Calculated properties

CuF (F-43m) by optB86b-vdW → volume 14 Å³/atom
olivine NiLiPO₄ by LAK → volume 10 Å³/atom [measured: volume = 9.81 Å³/atom (diffraction)]
B1 LaP by LAK → volume 29 Å³/atom [measured: volume = 27.34 Å³/atom (diffraction)]
MgZn2-type Os₂Sc by r2SCAN0 → volume 16 Å³/atom
Ti₅BaO₁₁ (P2₁/c, #14) by r2SCAN+D4 → volume 12 Å³/atom [measured: volume = 11.77 Å³/atom (diffraction)]
Cu₄KAsS₄ (P2₁, #4) by AM05 → volume 19 Å³/atom [measured: volume = 19.65 Å³/atom (293 K, diffraction)]
B27 FeB by AM05 → volume 8 Å³/atom [measured: volume = 8.23 Å³/atom (300 K, diffraction)]
stannite Cu2CdSnSe4 (I-42m) by hybrid DFT (HSE06) → volume 25 Å³/atom [measured: volume = 24.26 Å³/atom (diffraction)]
SiB₆ (Pm3̄m, #221) by optB86b-vdW → volume 10 Å³/atom [measured: volume = 10.06 Å³/atom (diffraction)]
Be₁₂Ti (I4/mmm, #139) by DFT-LDA → volume 8 Å³/atom
AlCr₂C MAX phase by optB86b-vdW → volume 11 Å³/atom
Ba2YGaTe5 (Cmc21) by HSE06+D3 → volume 33 Å³/atom [measured: volume = 34.73 Å³/atom (153 K, diffraction)]
In₃Lu₅ (P6₃/mcm, #193) by DFT (r2SCAN) → volume 27 Å³/atom
Ag₅IO₆ (R3̄c, #167) by LAK → volume 14 Å³/atom [measured: volume = 13.63 Å³/atom (diffraction)]
SmNaP₂S₆ (P2₁/c, #14) by hybrid DFT (HSE06) → volume 23 Å³/atom [measured: volume = 21.80 Å³/atom (diffraction)]
Co3S4 (Fd-3m) by RPBE → volume 15 Å³/atom [measured: volume = 14.91 Å³/atom (diffraction)]